- In3Ga2B2Bi7 [R3m, No. 160]: DFT (r2SCAN) calculated bandgap 0.00 eV
- Ag2CdVTe4 [I-42m]: DFT (LDA) magnetic moment 0.12 μB/atom
- SrAcInO4 [I4mm, No. 107]: DFT (r2SCAN) m_e* 0.33 m₀
- Ag5Sn [P-62m]: hybrid DFT (HSE06) V/N 18.6 Å3/atom
- BaNi3 [R-3m, No. 166]: OFR2 V/N 18.8 Å3/atom
- VSnS2Te2 [P3m1, No. 156]: DFT (r2SCAN) magnetic moment 0.22 μB/atom
- disodium oxide [P42/mnm, No. 136]: BEEF-vdW calculated bandgap 1.04 eV
- Rb4KH5 [R-3m, No. 166], -3% isotropic strain within the (0001) plane: DSH calculated bandgap 5.72 eV
- BaSrLaNbO6 [Cm, No. 8]: DFT (PBEsol) (remark: doubtful) hole effective mass m_h* harmonically averaged over directions 3.143 m₀
- Cd2Hg2ZnSe5 [R3m, No. 160]: DFT (LDA) formation energy from the elements -0.39 eV per atom
- InGa2BSb4 [Pm]: DFT (PBEsol) V/N 27.0 Å3/atom
- Sc6NiRu2Ir3 [C2/m]: vdW-DF3-opt2 density of states within about 0.4 eV of the Fermi energy 0.361 states/eV per atom
- RhPdZnAl [P4mm, No. 99], at 3 gigapascals: DFT (r2SCAN) density of states within about 0.2 eV of the Fermi energy 0.283 states/eV per atom, mean Fermi velocity ⟨v_F⟩ 6.357 10⁵ m/s
- SrSnCl6 [Fm-3m, No. 225]: DFT (r2SCAN) (remark: without LO-TO splitting) top zone-centre optical mode 334 cm⁻¹
- CuAlS2 [P-4m2], at 3 GPa: DFT (r2SCAN) (remark: without LO-TO splitting) top zone-centre optical mode 473 cm⁻¹ [expt.: CuAlS2 (I-42d) at ambient pressure: highest zone-centre phonon = 446 cm⁻¹ (single crystal, 300 K, Raman scattering)]
- Rh3Sn [Pm-3m, No. 221]: WC (remark: without LO-TO splitting) top zone-centre optical mode 217 cm⁻¹